DFT results

RPBE predicts that TaCl3 (C2/m) has a formation energy of -1.1 eV per atom. Experimentally, TaCl3 (phase not stated) has a formation enthalpy of -553.5 kJ/mol (298 K).
r2SCAN gives the neodymium nickel boride Nd3Ni13B2 (No. 191) a formation energy of -0.3 eV per atom.
revTPSS predicts that CaTa4O11 (P6322) has a formation energy of -2.9 eV per atom.
AM05 predicts that defect chalcopyrite zinc indium telluride has a formation energy of -0.3 eV per atom.
HSE06 gives SnGeS3 (P21/c) a formation energy of -0.4 eV per atom.
vdW-DF-cx gives claudetite (As2O3) (P21/c) a formation energy of -1.2 eV per atom. Experimentally, it has a formation enthalpy of -654.8 kJ/mol (monoclinic (claudetite), 298 K).
r2SCAN+D4 predicts that RbPSe6 (Pca21) has a formation energy of -0.4 eV per atom.
HSE06+D3 gives ZnNa2Ge2S6 (No. 9) a formation energy of -0.8 eV per atom.
r2SCAN predicts that tetragonal palladium sulfide has a formation energy of -0.5 eV per atom. Experiment gives it a formation enthalpy of -18 kcal/mol (298 K).
r2SCAN predicts that A15 IrV3 (No. 223) has a formation energy of -0.6 eV per atom.
vdW-DF3-opt2 gives In2BP3O12 (No. 176) a formation energy of -2.2 eV per atom.
r2SCAN+rVV10 predicts that intermetallic RbBi2 (No. 227) has a formation energy of -0.4 eV per atom.
r2SCAN+D3 predicts that the calcium zinc phosphide CaZn2P2 (No. 164) has a formation energy of -0.9 eV per atom.
vdW-DF2 gives Rh2TiSn (I4/mmm) a formation energy of -0.6 eV per atom.
r2SCAN gives MnP-type platinum monogermanide a formation energy of -0.5 eV per atom. In the lab, PtGe (Pnma) shows a formation enthalpy of -90.79 kJ/mol (direct synthesis calorimetry).
SCAN predicts that Hf3Si2 (P4/mbm) has a formation energy of -0.8 eV per atom.